Computed values

formula  space group  case  method  remark  result  experiment
Sc6CuGa2  P-62m  -  r2SCAN  doubtful: the average over energy may be far from the value at the Fermi level itself, and can even change the other way  DOS near EF (about ±0.2 eV) 1.366 states/eV per atom  -
Ca2Ni2O5  P4/mmm  -  r2SCAN  -  a-axis lattice constant 3.668 angstrom; c-axis length 7.377 angstrom; D_calc 4.643 g cm⁻³; mean nearest-neighbour distance 1.999 angstrom; minimum first-shell distance around Ni 1.854 angstrom; longest Ni–X distance (X = first-shell neighbor) 1.870 angstrom  -
TaIr3  I4/mmm  -  MACE-MPA-0 (machine-learned potential)  -  E_form -0.61 eV/atom  -
delafossite silver gallium oxide  R-3m  biaxial ε∥ = +0.75%, (0001) plane  SevenNet-l3i5 (machine-learned potential)  -  mean atomic volume 12.7 Å³ per atom  unstrained AgGaO2 (Pna21): volume 13.59 Å³/atom (293 K, diffraction)
La2CuAu3Sn4  P-4m2  biaxial ε∥ = -1.6%, (110) plane  r2SCAN  -  calculated VBM–CBM gap 0.00 eV  -
Tl2Sc2As2O  I4/mmm  -  HSE06  doubtful: it includes the strain energy of another functional's geometry  E_form -1.33 eV/atom  -
CeAg2In  P42/mmc  -  PBEsol+SOC  -  DOS near EF (about ±0.4 eV) 2.203 states/eV per atom; largest on-site spin moment 0.909 Bohr magnetons; largest magnitude of the atomic orbital moment μL 0.714 Bohr magnetons; energy per atom referenced to the Fm-3m atomic arrangement 229.1 meV atom⁻¹  CeAg2In (L2_1 (Heusler), Fm-3m): ordered moment 0.97 μB (for Ce, neutron diffraction)
LiInGa4Se8  P-42m  -  PBEsol0  -  calculated VBM–CBM gap 2.29 eV  -